Calculated properties

LDA predicts that AgLiF2 (space group I41/amd) has a computed band gap of 0.21 eV.
HSE06 predicts that strontium titanium oxide (space group P4mm) has a computed band gap of 3.30 eV. In experiments on SrTiO3 (Pm-3m), the band gap is 3.2 eV (298 K).
PBE predicts that Al2YLaO6 (space group I-42m) (+2.4% biaxial strain in (001), no Poisson relaxation) has a computed band gap of 3.71 eV.
HSE06@PBE predicts that Al3GaZn2O8 (space group R-3m) has a computed band gap of 5.48 eV.
PBEsol predicts that Cu3S2Se (space group P3m1) (pressurized to 3 GPa) has a computed band gap of 0.00 eV.
GW (G0W0@PBE) gives InGaAlN3 (space group P3m1) (+1.5% biaxial strain in the (11-20) plane) a computed band gap of 1.83 eV.
r²SCAN+rVV10 predicts that SnHf2SiO8 (space group Cmm2) has a computed band gap of 3.62 eV.
HSE06 predicts that orthorhombic iron diselenide (+1.5% uniaxial strain parallel to [001]) (remark: doubtful) has a computed band gap of 1.71 eV. In the lab, unstrained FeSe2 (orthorhombic, Pnnm) shows a band gap of 1.0 eV.
r²SCAN predicts that HgLa2 (space group P63/mmc) has a computed band gap of 0.00 eV.
PBE gives InGaAsSb (space group Pmm2) (-2.4% uniaxial strain along [100]) a computed band gap of 0.00 eV.
PBEsol predicts that Ga2MgGeN4 (space group I-4) (+1.5% biaxial strain parallel to (110)) has a computed band gap of 1.68 eV.
HSE06 predicts that TiSi3O8 (space group P3) (pressurized to 1.5 GPa) has a computed band gap of 6.07 eV.
PBE predicts that Ba3Ti2SnO9 (space group Cmmm) (+1.5% biaxial strain in the (010) plane, other dimensions held) has a computed band gap of 2.16 eV.
PBE gives SnSi7 (space group Cm) a computed band gap of 0.17 eV.
PBE gives an isolated sheet of bismuth tribromide a computed band gap of 2.98 eV.
HSE06 predicts that 1T-hafnium diselenide (space group P-3m1) has a computed band gap of 0.93 eV. Experimentally, HfSe2 (P-3m1) has a band gap of 1.13 eV (1T octahedral layered).